* Zn₂CdMgO₄ in Pm: MACE-MPA-0 (machine-learned potential) lowest zone-center optical phonon frequency (negative if imaginary) 67.85 cm-1
* Y2InGaO6 in P-6m2: HSE06@PBE calculated min. direct gap 4.203 eV
* silver chromium disulfide in R3m: PBEsol E_f -0.48 eV atom⁻¹
* CuAu-I ordered GaInAs2 in P-4m2, at 1.5 GPa: LDA (remark: without LO-TO splitting) maximum zone-center phonon frequency (no LO-TO splitting) 253 cm-1
* Pb2ZrTiO6 in P4/mmm: PBEsol calculated band gap Eg 1.60 eV
* GeBiInSe₄, isolated sheet: HSEsol (remark: doubtful) electron affinity χ 5.51 eV
* Sc₅Lu₃Se in P6̄2m: PET-OMat-S (machine-learned potential) (remark: without LO-TO splitting) maximum zone-center phonon frequency (no LO-TO splitting) 211 cm-1
* Al₄Ni in C2/m: PET-OMat-S (machine-learned potential) atomic volume 14.7 Å^3/atom
* ordered Ge₀.₇₅Si₀.₂₅ in P6₃mc, sheared by +4.5% between the [0001] and [11̄00] axes: PET-MAD-S 1.6 (machine-learned potential) lowest zone-center optical phonon frequency (negative if imaginary) 53.37 cm-1
* cinnabar-phase cadmium telluride, under biaxial strain of +0.75% in the (0001) plane: PBE energy relative to the unstrained structure 0.464 meV atom⁻¹, mean in-plane normal stress in the tension-positive convention 0.307 GPa
* ordered In₀.₅Ga₀.₅P in Pmn2₁, sheared by +4.5% between the [001] and [100] axes: HSE06@PBE calculated min. direct gap 1.687 eV; vs lab value: unstrained In0.5Ga0.5P (alloy, F-43m): band gap 1.9 eV (295 K)
* Sr3FeVO7 in I4mm: PBE+U E_f -2.73 eV atom⁻¹
* SnIn₅ in R32, under biaxial strain of +2% in the (0001) plane: PBE+SOC (remark: doubtful) energy relative to the unstrained structure 2.260 meV atom⁻¹
* GaAl₃Sb₂As₂ in Cmm2, under biaxial strain of +3.6% in the (001) plane: LDA calculated band gap Eg 0.20 eV
* Sn₂Cu₃Ni₃ in Pmm2, under biaxial strain of +1.2% in the (001) plane: LDA atomic volume 12.8 Å^3/atom
* hcp nickel in P6₃/mmc: r²SCAN (remark: without LO-TO splitting) maximum zone-center phonon frequency (no LO-TO splitting) 292 cm-1